DFT results

Sr2CoO2(CO3) (space group Ima2) by r²SCAN => max. atomic moment 2.38 Bohr magnetons, μ0M 0.00 T, ferromagnetic stabilization energy relative to the lowest competing magnetic order -109 meV per magnetic atom
EuIr₄In₂Ge₄ (space group I-42m, no. 121) by r²SCAN => max. atomic moment 6.80 Bohr magnetons, μ0M 0.00 T, ferromagnetic stabilization energy relative to the lowest competing magnetic order -5 meV per magnetic atom
Ni₇O₈ (space group Fm-3m, no. 225) by r²SCAN => max. atomic moment 1.57 Bohr magnetons, μ0M 0.00 T, ferromagnetic stabilization energy relative to the lowest competing magnetic order -168 meV per magnetic atom
L10 CrPd by PBE => max. atomic moment 2.85 Bohr magnetons, μ0M 0.00 T, absolute value of the spin polarization at EF 0.0 %, ferromagnetic stabilization energy relative to the lowest competing magnetic order -407 meV per magnetic atom
Li₂MnSiO₄ (lithium manganese silicate) (space group I-4, no. 82) by r2SCAN+U => max. atomic moment 4.03 Bohr magnetons, μ0M 0.00 T, ferromagnetic stabilization energy relative to the lowest competing magnetic order -4 meV per magnetic atom
BaCoS₂ (space group Cmcm, no. 63) by r2SCAN+rVV10 => max. atomic moment 2.15 Bohr magnetons, μ0M 0.00 T, ferromagnetic stabilization energy relative to the lowest competing magnetic order -218 meV per magnetic atom; vs experiment: BaCoS2 (P4/nmm): ordered moment = 3 μB (for Co, roughly, by neutron diffraction, on a powder)
CaN₂ (calcium diazenide) (space group I4/mmm, no. 139) by r2SCANh => max. atomic moment 0.29 Bohr magnetons, μ0M 0.00 T
Gd6PtAg2 (space group P-62m) by r²SCAN => max. atomic moment 7.57 Bohr magnetons, μ0M 2.32 T, absolute value of the spin polarization at EF 60 %, ferromagnetic stabilization energy relative to the lowest competing magnetic order 53 meV per magnetic atom
FeRu4Si3 (space group Im-3m) by r2SCAN+rVV10 => max. atomic moment 3.16 Bohr magnetons, μ0M 0.00 T, absolute value of the spin polarization at EF 0.0 %, ferromagnetic stabilization energy relative to the lowest competing magnetic order -221 meV per magnetic atom
CrWF₆ (space group C2/m, no. 12) by r2SCAN+U => max. atomic moment 2.36 Bohr magnetons, μ0M 0.00 T, ferromagnetic stabilization energy relative to the lowest competing magnetic order -28 meV per magnetic atom
LaRuCdH₆ (space group F-43m, no. 216) by r²SCAN (remark: the magnetic order is undecided) => max. atomic moment 0.12 Bohr magnetons, μ0M 0.08 T, absolute value of the spin polarization at EF 26 %, ferromagnetic stabilization energy relative to the lowest competing magnetic order 1 meV per magnetic atom
pseudo-hollandite RbCr₅Se₈ by r²SCAN => max. atomic moment 2.95 Bohr magnetons, μ0M 0.57 T, ferromagnetic stabilization energy relative to the lowest competing magnetic order 2 meV per magnetic atom
Cd₃Ni₂F₁₂ (space group R3, no. 146) by r2SCAN+U (remark: the magnetic order is undecided) => max. atomic moment 1.75 Bohr magnetons, μ0M 0.10 T, ferromagnetic stabilization energy relative to the lowest competing magnetic order 0.0 meV per magnetic atom
NaCrOF₂ (space group C2/c, no. 15) by r²SCAN => max. atomic moment 2.26 Bohr magnetons, μ0M 0.00 T, ferromagnetic stabilization energy relative to the lowest competing magnetic order -110 meV per magnetic atom
TcO₂ (technetium dioxide) (space group P4₂/mnm, no. 136) by r²SCAN => max. atomic moment 1.58 Bohr magnetons, μ0M 0.00 T, absolute value of the spin polarization at EF 0.0 %, ferromagnetic stabilization energy relative to the lowest competing magnetic order -222.1 meV per magnetic atom
Li₅Fe₃F₁₂ (space group P1, no. 1) by r2SCAN+U (remark: the magnetic order is undecided) => max. atomic moment 4.04 Bohr magnetons, μ0M 0.28 T, ferromagnetic stabilization energy relative to the lowest competing magnetic order -20 meV per magnetic atom
KCoMnF₇ (space group P-1, no. 2) by r2SCAN+U => max. atomic moment 2.57 Bohr magnetons, μ0M 0.00 T, ferromagnetic stabilization energy relative to the lowest competing magnetic order -1 meV per magnetic atom
VSi₂O₆ (space group P-1, no. 2) by r2SCAN+rVV10 (remark: the magnetic order is undecided) => max. atomic moment 0.76 Bohr magnetons, μ0M 0.11 T, ferromagnetic stabilization energy relative to the lowest competing magnetic order 0.0 meV per magnetic atom
Fe₄O₅(OH)₃ (space group Pm, no. 6) by r2SCAN+U (remark: the magnetic order is undecided) => max. atomic moment 3.92 Bohr magnetons, μ0M 0.00 T, ferromagnetic stabilization energy relative to the lowest competing magnetic order -113 meV per magnetic atom
BaCoTeO₆ (space group C2/c, no. 15) by r2SCAN+U => max. atomic moment 0.96 Bohr magnetons, μ0M 0.00 T, ferromagnetic stabilization energy relative to the lowest competing magnetic order -1 meV per magnetic atom
RbV2HTe2 (space group P4/mmm) by r2SCAN+rVV10 => max. atomic moment 1.83 Bohr magnetons, μ0M 0.00 T, ferromagnetic stabilization energy relative to the lowest competing magnetic order -321.7 meV per magnetic atom
LaCmBr6 (space group R3) by r2SCAN+rVV10 (remark: the magnetic order is undecided) => max. atomic moment 6.74 Bohr magnetons, μ0M 0.27 T, ferromagnetic stabilization energy relative to the lowest competing magnetic order 0.0 meV per magnetic atom
CrPt₅As (space group P4/mmm, no. 123) by PBE => max. atomic moment 2.99 Bohr magnetons, μ0M 0.34 T, absolute value of the spin polarization at EF 78 %, ferromagnetic stabilization energy relative to the lowest competing magnetic order 31 meV per magnetic atom
Fe2Cr2O3F6 (space group R-3c) by r2SCAN+U => max. atomic moment 4.04 Bohr magnetons, μ0M 0.00 T, ferromagnetic stabilization energy relative to the lowest competing magnetic order -86.1 meV per magnetic atom